Computed values

DFT (r2SCAN) predicts that MnNiAl2 (space group Cmmm) has a DOS near E_F (about ±0.4 eV) of 0.447 states/eV per atom, a DOS spin polarization near E_F of 1.75 % and a largest local magnetic moment (spin contribution) of 3.067 μ_B. rVV10 gives trigonal TiSnTaS6 (space group P3m1, No. 156) an average volume per atom of 21.1 Å³ per atom. DFT (LDA) gives trigonal MgYCu2Si2 (space group P-3m1, No. 164) an E_form of -0.51 eV per atom. hybrid DFT (HSE06) predicts that tetragonal Ti4CuAg (space group P4/mmm, No. 123) (remark: without LO-TO splitting) has a top zone-centre optical mode of 311 cm^-1. DFT (PBEsol) predicts that monoclinic V10CoNi (space group C2/m, No. 12) has an average volume per atom of 12.4 Å³ per atom. MVS predicts that rhombohedral SrGaB2O6 (space group R-3, No. 148) (-0.5% biaxial strain in the (0001) plane) has a DOS near E_F (about ±0.2 eV) of 0.702 states/eV per atom. AM05 predicts that tetragonal ZrZnAg (space group I4mm, No. 107) has an average volume per atom of 17.4 Å³ per atom. PET-MAD-S 1.6 (machine-learned potential) predicts that tetragonal Cs2AsCl5 (space group I4mm, No. 107) has an E_form of -1.61 eV per atom. PET-MAD-S 1.6 (machine-learned potential) gives monoclinic MgCdHgZnS4 (space group Pm, No. 6) (remark: without LO-TO splitting) a top zone-centre optical mode of 354 cm^-1. SG4 predicts that tetragonal scheelite BiVO4 (space group I4_1/a, No. 88) (remark: without LO-TO splitting) has a top zone-centre optical mode of 806 cm^-1. Measurements on BiVO4 (monoclinic scheelite (clinobisvanite), C2/c) find a highest zone-centre phonon of 826 cm⁻¹ (powder, Raman spectroscopy). hybrid DFT (HSE06) gives orthorhombic MnFe2 (space group Cmcm, No. 63) an elastic-constant Debye temperature T_D of 700.5 K. DFT (PBEsol) gives hexagonal WMoTiC3 (space group P-6, No. 174) a B_0 of 321 GPa. hybrid DFT (HSE06) gives monoclinic PbMg4Te2Se3 (space group Cm, No. 8) a calculated minimum direct band gap of 2.766 eV. DFT (LDA) gives trigonal Y2O2Se (space group P-3m1, No. 164) (+2.4% biaxial strain in the (0001) plane) a ΔE vs. the undeformed cell of 13.49 meV/atom and a mean in-plane normal stress in the tension-positive convention of 5.317 GPa. hybrid DFT (HSE06) predicts that monoclinic MgZn5SSe5 (space group Cm, No. 8) has a calculated band gap of 2.12 eV. hybrid DFT (HSE06) gives VHfCN (space group P4/nmm) (remark: doubtful: it includes the strain energy of another functional's geometry) an E_form of -1.13 eV per atom. DFT (PBEsol) predicts that trigonal Cu3O (space group P-31m, No. 162) (at 3 GPa) (remark: without LO-TO splitting) has a top zone-centre optical mode of 443 cm^-1. HISS predicts that hexagonal YIr (space group P6_3/mmc, No. 194) (on the lattice of LaIr) (remark: doubtful) has a DOS near E_F (about ±0.2 eV) of 0.426 states/eV per atom. hybrid DFT (HSE06) predicts that cubic MnCo7 (space group Fm-3m, No. 225) has an average volume per atom of 12.0 Å³ per atom. DFT (r2SCAN) predicts that rhombohedral CsKSe (space group R-3m, No. 166) has an average volume per atom of 44.0 Å³ per atom. PBEsol+D3(BJ) predicts that orthorhombic CuBSSe (space group I2_12_12_1, No. 24) has a calculated band gap of 1.70 eV. PBEsol+D3(BJ) predicts that RbNa2P (space group Pmmn) (on the lattice of CsNa2P) (remark: without LO-TO splitting) has a top zone-centre optical mode of 244 cm^-1. mBEEF predicts that cubic W (space group Pm-3n, No. 223) (-1.5% biaxial strain in the (001) plane) has an average volume per atom of 15.3 Å³ per atom. In experiments on unstrained W (Pm-3n), the volume is 16.42 Å³/atom (diffraction). optB86b-vdW+SOC gives HfMnFe6Al4 (space group C2/m) (remark: doubtful: it includes the strain energy of another functional's geometry) an alloy formation enthalpy from the Cmmm parent compounds MnFe3Al2 and HfFe3Al2 of 19.15 meV/atom. DFT (r2SCAN) gives monoclinic MgZn4Se3Te2 (space group Cm, No. 8) (-2% biaxial strain in the (001) plane) a static ε_r of 9.2. PET-MAD-S 1.6 (machine-learned potential) predicts that Hg5S3Se2 (space group R3m) has a G_VRH of 13.20 GPa, an isotropic Young's modulus in the Voigt–Reuss–Hill (VRH) scheme of 36.40 GPa, a c11 of 68.93 GPa, a c12 of 44.23 GPa, a c13 of 36.21 GPa and a c33 of 81.55 GPa. hybrid DFT (HSE06) gives orthorhombic Mo4Cu3Pt (space group Fmm2, No. 42) (remark: doubtful: it includes the strain energy of another functional's geometry) an E_form of 0.16 eV per atom. DFT (PBEsol) predicts that LT-TiPtGe (at 6 GPa) has an average volume per atom of 16.7 Å³ per atom. DFT (PBEsol) predicts that hexagonal PdInBi (space group P6_3mc, No. 186) has a lowest Γ-point phonon frequency excluding acoustic modes (imaginary reported as negative) of 40.71 cm^-1. hybrid DFT (HSE06) predicts that tetragonal Al2B3N5 (space group I-4m2, No. 119) (at 10 GPa) has a calculated minimum direct band gap of 4.670 eV. hybrid DFT (HSE06) gives tetragonal HfAu4Zn3 (space group P4/mmm, No. 123) (remark: doubtful: it includes the strain energy of another functional's geometry) an E_form of -0.31 eV per atom. optB88-vdW gives tetragonal YCuNiP2 (space group I-4m2, No. 119) an average volume per atom of 15.0 Å³ per atom.